Stillinger-Weber (force field) gives tetragonal Zn2Hg2CdSe5 (I-4m2) (+1% biaxial strain parallel to (001)) a strain energy per atom of 1.366 meV per atom and a ⟨σ∥⟩ (tension positive) of 0.845 GPa.
rVV10 gives trigonal Ti4HfS4Se6 (P3m1) (remark: without LO-TO splitting) a top zone-centre optical mode of 335 1/cm.
DFT (LDA) predicts that Al3PAsSb (Cm) has a calculated minimum direct energy gap of 0.819 eV.
TASK gives rhombohedral RhAg2RbF6 (R-3) a calculated minimum direct energy gap of 2.591 eV.
DFT-PBEsol predicts that In3Ga4P6As (R3m) (+1.5% biaxial strain in the (0001) plane) has a strain energy per atom of 4.819 meV per atom and a ⟨σ∥⟩ (tension positive) of 2.216 GPa.
MACE-MPA-0 (machine-learned potential) predicts that tetragonal Pb3PtBa (I4mm) has a Voigt–Reuss–Hill shear modulus of 11.81 GPa, a VRH Young's modulus of 32.22 GPa, a single-crystal elastic constant C11 of 57.42 GPa, a single-crystal elastic constant C12 of 29.39 GPa, a single-crystal elastic constant C13 of 32.60 GPa and a single-crystal elastic constant C33 of 52.05 GPa.
DD-r²SCANH predicts that tetragonal NaHSeO4 (I-4) has a calculated minimum direct energy gap of 7.093 eV.
PBEsol+DMFT predicts that ScCo2Sn (Fm-3m) (at 15 GPa) has a long-time d-shell moment in the paramagnet (maximum over sites) of 0.402 Bohr magnetons, an instantaneous d-shell moment (maximum over sites) of 1.394 Bohr magnetons and a quasiparticle mass enhancement of 1.818.
EAM (force field) predicts that tetragonal Ag8Pd (I4/mmm) has a V/N of 16.8 Å3/atom.
DFT (r2SCAN) gives monoclinic AlGaS2Se (Cm) (remark: doubtful) an electron effective mass of 0.27 m0.
AM05 predicts that tetragonal AlAuCaSi2 (I-4m2) has a lowest zone-center optical phonon frequency (negative if imaginary) of -84.90 1/cm.
hybrid DFT (HSE06) gives rhombohedral BAl3Sb4 (R3m) (at a pressure of 1.5 GPa) (remark: doubtful) a calculated minimum direct energy gap of 0.249 eV.
WC predicts that TaRu5Si4 (P4/mmm) has a V/N of 13.1 Å3/atom.
PET-OMAD-S (machine-learned potential) gives orthorhombic Cd2Hg2CaS5 (Imm2) a heat of formation of -0.70 eV atom⁻¹.
DFT-PBEsol gives orthorhombic Mg2GeO4 (Imma) (at a pressure of 12 GPa) (remark: without LO-TO splitting) a top zone-centre optical mode of 831 1/cm. Experimentally, Mg2GeO4 (Fd-3m) at ambient pressure has a highest zone-centre phonon of 777 cm⁻¹ (powder, Raman).
hybrid DFT (HSE06) gives orthorhombic Zn2Cu3Y (Cmmm) a density of electronic states g(E) within roughly 0.2 eV on either side of the Fermi level of 0.466 states/eV per atom.